Task: estimate the r2SCAN meta-GGA result for KBeB2N3 [R-3c].
Answer: net spin moment 0.00 μB/atom

Q: What does r2SCAN+rVV10 give for TeSe₂ [#166]?
A: The ΔHf is 0.01 eV per atom.

Task: estimate the DFT (PBE) result for Gd(OH)₂Cl [#11].
Answer: ρ_calc 4.94 g/cm³, ΔE vs. competing phases -11 meV atom⁻¹ and cohesive energy per atom 4.72 eV per atom

Task: estimate the r2SCAN+D4 result for LaBr₃ [#148].
Answer: ρ_calc 3.84 g/cm³ and ΔE vs. competing phases 97 meV atom⁻¹
In experiments on LaBr3 (P63/m), the density is 5.1 g/cm³.

Task: estimate the r2SCAN meta-GGA result for Lu₃CdN [#221].
Answer: mean atomic volume 20.4 Å³/atom

Task: estimate the r2SCAN meta-GGA result for Ca(O₂)₂ [#123].
Answer: calculated smallest direct gap 0.77 eV

Task: estimate the r2SCAN meta-GGA result for Bi2O3 [Pnma].
Answer: mean atomic volume 16.6 Å³/atom
Experimentally, Bi2O3 (P-421c) has a volume of 16.91 Å³/atom (diffraction).

Q: What does r2SCAN meta-GGA give for Ba(BF₄)₂ [#12]?
A: The ΔHf is -3.50 eV per atom.